Task: estimate the r2SCAN result for AlNaS2 [P-3m1].
Answer: heat of formation -1.4 eV atom⁻¹

Task: estimate the HSE06 result for TlNa2KCl4 [P2/m].
Answer: calculated band gap 4.7 eV

Task: estimate the LDA result for ordered ScSe0.5S0.5 [R-3m].
Answer: heat of formation -2.0 eV atom⁻¹

Task: estimate the r2SCAN result for CsRb2At3 [P-3m1] (-0.5% biaxial strain in the (0001) plane).
Answer: a-axis lattice constant 5.414 Å, c-axis length 13.45 Å, density 4.541 g/cm^3, average distance from each atom to its closest neighbor 3.823 Å, shortest bond length from Cs to its first coordination sphere 3.946 Å and longest Cs–X distance (X = first-shell neighbor) 3.946 Å

Q: What does r2SCAN give for Ti2V2W3 [R-3m]?
A: The phonon-limited basal-plane resistivity at 300 K is 34.06 μΩ-cm, the ρ_c (phonon-limited, 300 K) is 34.96 μΩ-cm, the electron-phonon coupling parameter is 0.859 and the 300 K electron mean free path is 2.219 nm.

Task: estimate the r2SCAN result for Cd3HgS3Se [R3m] (remark: without LO-TO splitting).
Answer: ω_max(Γ) 275 1/cm

Q: What does r2SCAN give for body-centered cubic barium?
A: The c44 is 9.37 GPa, the ν_VRH is 0.210, the longitudinal sound speed in the polycrystalline material is 2.185 km s⁻¹, the transverse wave speed c_T in a polycrystalline solid is 1.323 km s⁻¹ and the θ_D^el is 108.3 K.
Experimentally, it has a C44 of 9.5 GPa (300 K, inelastic neutron scattering), a Poisson's ratio of 0.28 (bcc), a longitudinal speed of sound of 2080 m/s (295 K), a transverse speed of sound of 1160 m/s (W type (bcc)) and a Debye temperature of 110 K (bcc).

Task: estimate the TPSS result for VTaZr2N4 [P3m1] (remark: doubtful: the average over energy may be far from the value at the Fermi level itself, and can even change the other way).
Answer: mean density of states in a window of roughly ±0.2 eV centred on E_F 0.430 states/eV per atom

Q: What does PBEsol give for ReTi2B2 [P4/mbm]?
A: The heat of formation is -0.9 eV atom⁻¹.

Q: What does PBEsol give for Zn4HgCdSe2Te4 [C2]?
A: The V/N is 28 Å³/atom.

Task: estimate the r2SCAN result for SrIn2Se4 [I422].
Answer: static relative permittivity 13

Q: What does PET-OMat-S (machine-learned potential) give for Ni3Mo [Pm-3n]?
A: The c11 is 429.2 GPa, the c12 is 121.6 GPa and the c44 is -0.46 GPa.

Q: What does HISS give for ordered Sr0.5Ca0.5YAu2Zn2 [C2/m] (+2.4% biaxial strain in the (001) plane, other dimensions held)?
A: The calculated band gap is 0.0 eV.

Q: What does SCAN+rVV10 give for TaBiPbBaO6 [Cm]?
A: The directional harmonic mean hole mass ⟨1/m_h*⟩⁻¹ is 0.512 m_0.

Task: estimate the r2SCAN result for KNa2As [Fm-3m] (on the lattice of KNa2Sb).
Answer: calculated direct band gap 0.627 eV

Q: What does LDA give for B2 RuTi [Pm-3m]?
A: The heat of formation is -0.7 eV atom⁻¹.
Experiment gives it a formation enthalpy of -154 kJ/mol, or -0.7981 eV/atom (calorimetry).